crystal; symmetry; system; theory; remark; result; observed
zinc-blende AlAs; F-43m; +1.6% uniaxial strain along [001], other dimensions held; GFN1-xTB (tight binding); -; lowest optical phonon frequency at Γ (imaginary shown as negative) 327.6 cm-1; -
K₄Br₃F; Pm3̄m; -; DFT (PBEsol); -; "theoretical density 2.663 g cm⁻³; avg. NN distance r_NN 3.186 Å; a-axis lattice constant 6.373 Å; mean F–neighbor distance (6 nearest neighbors) 3.186 Å; mean Br–neighbor distance (6 nearest neighbors) 3.186 Å"; -
hexagonal PtSn; -; 4 GPa; DFT (PBEsol); -; "elastic stiffness c13 113.2 GPa; elastic stiffness c33 338.1 GPa; elastic stiffness c44 73.74 GPa; Poisson's ratio (Hill) 0.367; aggregate compressional wave velocity V_P 4.181 km s⁻¹; shear sound speed (polycrystalline) 1.914 km s⁻¹"; -
MoTi₂N₃; I4/mmm; -; r2SCAN meta-GGA; -; E_form -1.36 eV/atom; -
rocksalt NaBr; -; uniaxially strained by -2% along [001]; WC; -; volume per atom 26.0 Å³/atom; unstrained NaBr (Fm-3m): volume 26.64 Å³/atom (diffraction)
HfZrCAs; P4/mmm; -; SevenNet-0 (machine-learned potential); -; lowest optical phonon frequency at Γ (imaginary shown as negative) -156.9 cm-1; -
Li₂PtIn; F4̄3m; -; r2SCAN meta-GGA; -; volume per atom 15.9 Å³/atom; -
TiAg; P4/nmm; in the TiCd lattice; DFT (PBE); doubtful; average electron speed at the Fermi level 2.423 10⁵ m/s; -